Mn2Fe3 [Fmmm], -2.4% uniaxial strain along [010]; PET-OMat-S (machine-learned potential); average volume per atom: 11.2 Å³ per atom
cubic perovskite calcium metastannate [#221]; DFT (PBE); average volume per atom: 13.4 Å³ per atom; vs experiment: volume = 12.28 Å³/atom (diffraction)